DFT results

At the HSE level, orthorhombic Ba$_3$AlSb$_3$ (space group Cmce) shows a calculated band gap E$_g$ of 1.00 eV.

According to HSE, αII-VO(PO$_4$) has a calculated band gap E$_g$ of 3.65 eV.

According to r2SCANh, triclinic SrMg$_7$Zn$_{24}$O$_{32}$ (space group P1) has a calculated band gap E$_g$ of 2.74 eV.

According to HSE, LaPO4 (space group P21/c) has a calculated band gap E$_g$ of 7.54 eV. As measured, it has a band gap of 8.7 eV.

According to DD-RSH-CAM with spin-orbit coupling, beta-GaS (space group P63/mmc) has a calculated band gap E$_g$ of 2.77 eV. Experiment gives GaS (P63/mmc) a band gap of 2.5 eV.

At the DD-r2SCANH with spin-orbit coupling level, spinel CuAl$_5$S$_8$ shows a calculated band gap E$_g$ of 2.83 eV.

According to r²SCAN, trigonal SmCuZnAs$_2$ (space group P3m1) (remark: 4f levels left out) has a calculated band gap E$_g$ of 0.05 eV.

According to r²SCAN, monoclinic Sc$_3$TeSe (space group P2$_1$/m) has a calculated band gap E$_g$ of 0.00 eV.

According to HSE06 with spin-orbit coupling, tetragonal AgCuInGaTe$_4$ (space group I-4) has a calculated band gap E$_g$ of 0.87 eV.

At the r²SCAN level, monoclinic sodium uranium telluride Na3UTe4 (space group #13) shows a calculated band gap E$_g$ of 0.73 eV.

At the r²SCAN level, triclinic Mg$_8$Hg$_3$RhS$_{12}$ (space group P1) shows a calculated band gap E$_g$ of 1.33 eV.

At the HSE level, orthorhombic ordered Cd$_{0.8}$Zn$_{0.2}$O (space group Cmc2$_1$) shows a calculated band gap E$_g$ of 1.29 eV. As measured, Cd0.8Zn0.2O (alloy, Fm-3m) has an optical gap of 2.52 eV (film, Optical gap).

At the an optimally tuned hybrid with spin-orbit coupling level, hexagonal Bi$_2$Si$_3$O$_9$ (space group P6$_3$/m) shows a calculated band gap E$_g$ of 5.91 eV.

According to HSE, monoclinic KC$_3$O$_4$N$_3$ (space group P2$_1$/m) has a calculated band gap E$_g$ of 4.38 eV.

At the r²SCAN level, Hf15ZrO32 (space group Im-3m) shows a calculated band gap E$_g$ of 4.19 eV.

At the HSE level, Ba2P2Se6 (space group P21/c) shows a calculated band gap E$_g$ of 3.17 eV.

At the r²SCAN level, γ-CaSO$_4$ (space group P6$_2$22) shows a calculated band gap E$_g$ of 6.55 eV.

According to r²SCAN, hexagonal Ba$_2$Ag$_{12}$In$_7$ (space group P-6) has a calculated band gap E$_g$ of 0.00 eV.

At the HSE level, tetragonal K$_3$Ta(O$_2$)$_4$ (space group I-42m) shows a calculated band gap E$_g$ of 5.53 eV.

According to HSE, rhombohedral Y$_4$Ti$_3$O$_{12}$ (space group R-3) has a calculated band gap E$_g$ of 4.42 eV.

According to r2SCAN+rVV10, tetragonal Sc$_2$Co (space group I4/mcm) has a calculated band gap E$_g$ of 0.00 eV.

According to HSE, rhombohedral ZnGaPS (space group R3m) has a calculated band gap E$_g$ of 2.78 eV.

According to HSE, cubic Mg$_2$SiO$_4$ (space group Fd-3m) has a calculated band gap E$_g$ of 6.99 eV. Experimentally, Mg2SiO4 (forsterite, Pnma) has an optical gap of 7.5 eV (single crystal, onset of absorption, possibly excitonic, band gap may be higher, optical transmission).

At the r²SCAN level, hexagonal TaFeB (space group P-62m) shows a calculated band gap E$_g$ of 0.00 eV.

At the r2SCAN0 level, Ca16LaZr15O48 (space group P-1) shows a calculated band gap E$_g$ of 1.84 eV.

At the DD-RSH-CAM with spin-orbit coupling level, monoclinic TlYP$_2$Se$_6$ (space group P2$_1$) shows a calculated band gap E$_g$ of 2.40 eV.

According to PBE0, trigonal Ca$_3$La$_2$Ag$_2$ZrF$_{18}$ (space group P3) (spin-unpolarized) has a calculated band gap E$_g$ of 6.73 eV.

At the r2SCAN+rVV10 level, orthorhombic lanthanum orthochromite shows a calculated band gap E$_g$ of 2.46 eV. Experimentally, it has an optical gap of 3.4 eV (orthorhombic, optical measurement).

According to HSE, monoclinic Na$_2$CeO$_3$ (space group C2/c) has a calculated band gap E$_g$ of 4.36 eV.

According to HSE, monoclinic Cu$_2$ZnSiSe$_2$S$_2$ (space group C2) has a calculated band gap E$_g$ of 2.11 eV.

At the PBE0 level, rhombohedral Y$_3$InO$_6$ (space group R-3) shows a calculated band gap E$_g$ of 5.95 eV. As measured, Y1.5In0.5O3 (alloy, Ia-3) has a band gap of 4.7 eV (film, UV-vis transmission).

At the r2SCANh level, MgSn(SO4)3 (space group R3) (no spin) shows a calculated band gap E$_g$ of 5.05 eV.